First-principles data

According to r2SCAN+rVV10, the (0001) surface of BaTe2 (P63/mmc) has an ionization energy of 5.11 eV.
At the r2SCAN level, rhombohedral N4 Sr1 Y1 Zr2 (R$\bar{3}$m) shows a net moment of 0.00 μB/atom.
According to G0W0 from r2SCAN, rock-salt HgSe (Fm$\bar{3}$m) has a lifetime of electrons at 2 eV by G0W0 of 7.5 fs, an inelastic mean free path of electrons at 2 eV by G0W0 of 7.5 nm, an inelastic mean free path of electrons at 5 eV by G0W0 of 3.5 nm, a lifetime of holes at 2 eV by G0W0 of 3.0 fs and an inelastic mean free path of holes at 2 eV by G0W0 of 2.5 nm.
At the Boltzmann equation in r2SCAN level, Os3GaAlSi3 (P-1) (temperature: 300) shows a mean lattice thermal conductivity in r2SCAN at 300 K of 8.17 W/(m K), a lattice thermal conductivity in its worst direction at 300 K by the Boltzmann equation in r2SCAN of 7.52 W/(m K), a ratio of the best direction's lattice thermal conductivity to the worst's at 300 K by the Boltzmann equation in r2SCAN of 1.19, a mean width of the phonons, as a share of their frequency, in r2SCAN at 300 K of 1.1 % and a share of the lattice thermal conductivity that is tunnelling between modes at 300 K by the Boltzmann equation in r2SCAN of 2.91 %.
At the r2SCAN+rVV10 level, rhombohedral In1 S1 (R$\bar{3}$m) shows a bulk modulus of 32 GPa.
At the r2SCAN level, orthorhombic B4 Ir1 W1 (Pmma) shows an energy of formation of -0.29 eV/atom.
According to HSE06, tetragonal Cd2 Cu1 S6 Sb2 Tl1 (I$\bar{4}$2m) has a calculated band gap of 2.18 eV.
At the HSE06 level, orthorhombic Ga1 In3 Se3 (Pnnm) shows a calculated least direct gap of 0.95 eV and a calculated band gap with spin-orbit coupling of 0.94 eV.
At the r2SCAN level, 4H-AlN shows a static permittivity of 8.1. In experiments on AlN (4-layer polytype, P63mc), the static permittivity is 8.3 (crystalline ALD film on 4H-SiC, Al/N = 1.2 by XPS, MIS capacitor).
According to r2SCAN+rVV10, orthorhombic Er15 Ga2 Si14 (Imm2) has a volume of 20.6 Å³/atom.
According to r2SCAN+D4, tetragonal C2 S2 Si3 (P$\bar{4}$m2) has a volume of 14.5 Å³/atom.
At the HSE06 level, tetragonal In1 K1 Te2 (I4/mcm) shows a calculated least direct gap of 1.99 eV and a calculated band gap with spin-orbit coupling of 1.58 eV.
At the r2SCAN+U, with HSE06's ε∞ level, triclinic Al19 Cr1 O30 (P1) shows a highest vibration at Γ, with the longitudinal shift of 902 cm⁻¹ and a width of negative permittivity between 770 and 1250 cm⁻¹ of 98 cm⁻¹.
According to r2SCAN+rVV10, KNaCu6S4 (Cm) has a volume of 16.8 Å³/atom.
At the r2SCAN+U level, tetragonal Cr1 Lu2 O7 Ta1 (P4$_1$22) shows a volume of 11.7 Å³/atom.
According to r2SCAN, rhombohedral O6 S2 Sr1 (13$\bar{4}$1) (R$\bar{3}$m) (remark: perhaps lowered by a distortion) has a surface energy of 0.16 J/m2.
At the r2SCAN's bands fitted to HSE06's (with spin-orbit coupling) level, cubic Au1 Ba2 P1 (Fm$\bar{3}$m) (temperature: 600, bands: hse06, carriers: holes, doping: 19) shows a band gap of the bands used, in HSE06 with spin-orbit coupling of 0.97 eV.
At the r2SCAN level, rutile TaO$_2$ shows a density of 10.06 g/cm³, an energy above competing phases of 82 meV/atom, a cohesive energy of 7.32 eV/atom and a states at Fermi level of 0.37 per eV per atom. As measured, it has a density of 10 g/cm³ (tetragonal, 298 K).
At the HSE06 level, orthorhombic Ba1 Rb2 Sn1 Te4 (P2$_1$2$_1$2$_1$) shows a calculated band gap of 1.98 eV.
At the r2SCAN level, CaFe2O4-type BaGd$_2$O$_4$ shows an energy of formation of -3.48 eV/atom.
According to HSEsol, Tl2Hg4AlCl9 (P1) has an energy of formation of -1.00 eV/atom.
According to r2SCAN, LiHfCdB3 (P-3m1) has a shear modulus of 52 GPa and a Young's modulus of 130 GPa.
At the r2SCAN+rVV10 level, KBeP (Pnma) shows a density of 1.97 g/cm³, an energy above competing phases of -97 meV/atom and a cohesive energy of 3.38 eV/atom.
At the r2SCAN+rVV10 level, monoclinic Po3 Se4 (P2/c) (remark: the magnetic order is undecided) shows a largest atomic moment of 0.36 μB, a magnetisation of 0.04 T, a size of the spin polarisation at Fermi level of 58 % and a lead of parallel spins over the best other order of 0.0 meV per magnetic atom.
At the phonons alone in r2SCAN, at 300 K level, tetragonal Ge2 Mg2 Pd1 Zn1 (P$\bar{4}$m2) (spin-orbit: if heavy) shows a phonon-limited resistivity at 300 K in r2SCAN, with any correction for spin-orbit coupling of 15.30 μΩ cm and a mean free path of electrons at 300 K in r2SCAN, with any correction for spin-orbit coupling of 10.0 nm.
According to PBEsol, RuZn5 (I4/m) has a bulk modulus of 125 GPa.
At the r2SCAN level, trigonal Al4 C4 Sc1 (P$\bar{3}$m1) shows a volume of 11.7 Å³/atom.
At the r2SCAN+rVV10 level, orthorhombic Ag2 Ga1 Zn1 (Pmm2) shows a shear modulus of 29 GPa and a Young's modulus of 80 GPa.
According to Meep, on r2SCAN with the gap of HSE06, cubic Ba2 H6 Li1 Re1 (Fm$\bar{3}$m) has a wire-grid extinction ratio at 193 nm of 37.8 dB and a wire-grid transmittance at 193 nm of 20 %.
At the r2SCAN level, tetragonal Au2 Sn2 Sr1 (P4/nmm) shows an energy of formation of -0.58 eV/atom.
At the r2SCAN+rVV10 level, rock-salt LaP (Fm$\bar{3}$m) shows a volume of 27.7 Å³/atom. Measurements on it find a volume of 27.34 Å³/atom (diffraction).
At the r2SCAN level, ReOsB4 (Amm2) shows a density of 12.88 g/cm³, an energy above competing phases of -32 meV/atom, a cohesive energy of 7.06 eV/atom and a states at Fermi level of 0.15 per eV per atom.